First-principles data

Q: What does PBE+D3(BJ) give for S_I in tetragonal lutetium oxyiodide [P4/nmm] (1 in 8)?
A: The unit-cell edge length a is 3.837 Å, the c-axis length is 8.988 Å, the average bond length at the dopant site (17 nearest neighbors) is 3.607 Å and the lattice volume change on a per-atom basis is -1.885 %.

Q: What does PBEsol give for Zn_Sc in face-centered cubic scandium (1 in 27)?
A: The unit-cell edge length a is 4.525 Å, the average bond length at the dopant site (12 nearest neighbors) is 3.165 Å and the lattice volume change on a per-atom basis is -1.799 %.

Task: estimate the PBEsol result for In_Si in ringwoodite (magnesium orthosilicate) (1 in 4).
Answer: unit-cell edge length a 8.245 Å, average bond length at the dopant site (4 nearest neighbors) 2.022 Å and lattice volume change on a per-atom basis 6.354 %

Q: What does PBEsol give for In_Ge in orthorhombic ordered Ge0.5Sn0.5O2 [Cmmm] (1 in 4)?
A: The unit-cell edge length a is 6.598 Å, the b-axis lattice constant is 6.621 Å, the c-axis length is 3.107 Å, the average bond length at the dopant site (6 nearest neighbors) is 2.130 Å and the lattice volume change on a per-atom basis is 4.812 %.

Q: What does PBE give for tetragonal Cs2CaSnBr6 [P4/mmm]?
A: The unit-cell edge length a is 5.838 Å, the c-axis length is 11.70 Å, the calculated density is 3.764 g cm⁻³, the average nearest-neighbour interatomic distance is 3.144 Å and the average distance from Ca to its 6 nearest neighbors is 2.905 Å.

Task: estimate the r2SCAN result for tetragonal NaHgAs [P4/nmm].
Answer: unit-cell edge length a 4.466 Å, c-axis length 7.205 Å, calculated density 6.898 g cm⁻³, average nearest-neighbour interatomic distance 2.888 Å and average distance from Hg to its 4 nearest neighbors 2.831 Å

Task: estimate the PBE result for Fe_Ti (site 3 of 3) in trigonal Ba2SrTi3O9 [P3m1] (1 in 6).
Answer: unit-cell edge length a 5.683 Å, c-axis length 7.013 Å, average bond length at the dopant site (3 nearest neighbors) 1.869 Å and lattice volume change on a per-atom basis -0.338 %

Task: estimate the PBE result for Ba_La (next to 2 C) in tetragonal La6In2CO [P4/mmm] (16.7% Ba).
Answer: unit-cell edge length a 5.250 Å, c-axis length 10.40 Å, average bond length at the dopant site (2 nearest neighbors) 2.682 Å and lattice volume change on a per-atom basis 3.534 %

Q: What does r2SCAN give for Ge_Si (next to 4 Pt, 3 Ti and 2 Zr) in orthorhombic ZrTiPt2Si2 [Pmn2_1] (1 in 8)?
A: The unit-cell edge length a is 3.869 Å, the b-axis lattice constant is 6.512 Å, the c-axis length is 7.479 Å, the average bond length at the dopant site (9 nearest neighbors) is 2.660 Å and the lattice volume change on a per-atom basis is 0.678 %.

Q: What does PBEsol give for orthorhombic CSi2 [Imma]?
A: The unit-cell edge length a is 2.582 Å, the b-axis lattice constant is 11.64 Å, the c-axis length is 4.836 Å, the calculated density is 3.115 g cm⁻³, the average nearest-neighbour interatomic distance is 1.817 Å and the shortest interatomic contact is 1.544 Å.

Task: estimate the r2SCAN result for rhombohedral NbSi6C7 [R3m].
Answer: unit-cell edge length a 3.113 Å and c-axis length 54.49 Å

Task: estimate the PBEsol result for Ni_Ga (site 3 of 3) in triclinic In2Ga3Al2As7 [P1] (1 in 6).
Answer: unit-cell edge length a 4.092 Å, b-axis lattice constant 7.098 Å, c-axis length 12.11 Å, average bond length at the dopant site (4 nearest neighbors) 2.281 Å and lattice volume change on a per-atom basis -1.706 %

Task: estimate the PBE result for orthorhombic lanthanum monosilicide [Cmcm].
Answer: unit-cell edge length a 4.588 Å, b-axis lattice constant 13.44 Å and c-axis length 6.650 Å
As measured, it has a = 4.562, b = 13.48, c = 6.626 Å (on the paper's own axes).

Task: estimate the PBEsol result for Li_Cd in trigonal CaCd2P2 [P-3m1] (1 in 12).
Answer: unit-cell edge length a 4.231 Å, c-axis length 6.918 Å, average bond length at the dopant site (7 nearest neighbors) 2.759 Å and lattice volume change on a per-atom basis -1.106 %

Q: What does PBE+D3(BJ) give for Ga_Sn in trigonal ZrSnS2Se2 [P3m1] (1 in 4)?
A: The unit-cell edge length a is 3.675 Å, the c-axis length is 11.65 Å, the average bond length at the dopant site (6 nearest neighbors) is 2.509 Å and the lattice volume change on a per-atom basis is -3.592 %.

Q: What does PBEsol give for trigonal Fe2Ni [P-3m1]?
A: The unit-cell edge length a is 3.967 Å, the c-axis length is 2.421 Å, the calculated density is 8.573 g cm⁻³, the average nearest-neighbour interatomic distance is 2.415 Å and the shortest interatomic contact is 2.411 Å.

Q: What does PBE give for Bi_Te in orthorhombic FeTeS [Pmn2_1] (12.5% Bi)?
A: The unit-cell edge length a is 3.638 Å, the b-axis lattice constant is 4.913 Å, the c-axis length is 5.875 Å, the average bond length at the dopant site (4 nearest neighbors) is 2.604 Å and the lattice volume change on a per-atom basis is 0.716 %.

Q: What does PBE give for Ga substituting for Si (site 4 of 4) in Ir2PtNiSi4 [Pm] (12.5% Ga)?
A: The unit-cell edge length a is 5.460 Å, the b-axis lattice constant is 3.460 Å, the c-axis length is 6.102 Å, the average bond length at the dopant site (8 nearest neighbors) is 2.633 Å and the lattice volume change on a per-atom basis is 1.264 %.

Task: estimate the PBEsol result for P_S in pyrite iron disulfide [Pa-3] (12.5% P).
Answer: unit-cell edge length a 5.361 Å, average bond length at the dopant site (4 nearest neighbors) 2.219 Å and lattice volume change on a per-atom basis 1.141 %

Q: What does PBEsol give for monoclinic ordered Si0.5Sn0.5 [Cm]?
A: The unit-cell edge length a is 7.311 Å, the b-axis lattice constant is 4.221 Å and the c-axis length is 17.57 Å.

Task: estimate the r2SCAN result for rutile SnO2 [P42/mnm].
Answer: unit-cell edge length a 4.766 Å, c-axis length 3.208 Å, calculated density 6.868 g cm⁻³, average nearest-neighbour interatomic distance 2.062 Å and average distance from Sn to its 6 nearest neighbors 2.067 Å
In the lab, SnO2 (P42/mnm) shows a = 4.737, c = 3.185 Å (tetragonal) and a density of 7 g/cm³ (cassiterite, synthetic).

Task: estimate the PBEsol result for GaAl4P2Sb3 [Cm].
Answer: unit-cell edge length a 7.192 Å, b-axis lattice constant 4.154 Å and c-axis length 17.17 Å

Q: What does PBE give for Al_Cd in CaAl2Si2-type BaCd2As2 (16.7% Al)?
A: The unit-cell edge length a is 4.617 Å, the c-axis length is 7.629 Å, the average bond length at the dopant site (4 nearest neighbors) is 2.600 Å and the lattice volume change on a per-atom basis is -0.438 %.

Task: estimate the PBE result for tetragonal Pt2CuIn [P4/mmm].
Answer: unit-cell edge length a 4.069 Å and c-axis length 3.833 Å

Task: estimate the PBE result for Bi_Si in sinoite (disilicon dinitride oxide) (12.5% Bi).
Answer: unit-cell edge length a 9.330 Å, b-axis lattice constant 5.599 Å, c-axis length 4.990 Å, average bond length at the dopant site (4 nearest neighbors) 2.173 Å and lattice volume change on a per-atom basis 5.974 %

Q: What does PBEsol give for HfZrSe2Te2 [P2/m]?
A: The unit-cell edge length a is 6.504 Å, the b-axis lattice constant is 3.800 Å and the c-axis length is 6.559 Å.

Task: estimate the PBE+D3(BJ) result for Cl_Se in trigonal ordered GaSe0.25S0.75 [P3m1] (1 in 4).
Answer: unit-cell edge length a 3.644 Å, c-axis length 15.58 Å, average bond length at the dopant site (3 nearest neighbors) 2.570 Å and lattice volume change on a per-atom basis -0.364 %

Task: estimate the PBE result for In_Cu in rhombohedral CuZnSe2 [R3m] (1 in 7).
Answer: unit-cell edge length a 3.999 Å, c-axis length 19.78 Å, average bond length at the dopant site (4 nearest neighbors) 2.632 Å and lattice volume change on a per-atom basis 2.798 %

Q: What does LDA give for TiMo3C2N2 [P-3m1]?
A: The unit-cell edge length a is 2.851 Å and the c-axis length is 11.08 Å.

Task: estimate the PBE result for a freestanding sheet of Pb2SO.
Answer: unit-cell edge length a 4.595 Å, average nearest-neighbour interatomic distance 2.623 Å, out-of-plane distance between the outermost atoms 2.532 Å, average distance from O to its 4 nearest neighbors 2.623 Å and average distance from S to its 4 nearest neighbors 2.623 Å

Task: estimate the r2SCAN result for W_Nb (site 3 of 3) in orthorhombic NbMo [Cmm2] (16.7% W).
Answer: unit-cell edge length a 3.205 Å, b-axis lattice constant 4.558 Å, c-axis length 13.61 Å, average bond length at the dopant site (8 nearest neighbors) 2.762 Å and lattice volume change on a per-atom basis -0.851 %

Task: estimate the PBE+D3(BJ) result for Mo3ReS8 [Pmm2].
Answer: unit-cell edge length a 3.133 Å, b-axis lattice constant 12.05 Å and c-axis length 5.451 Å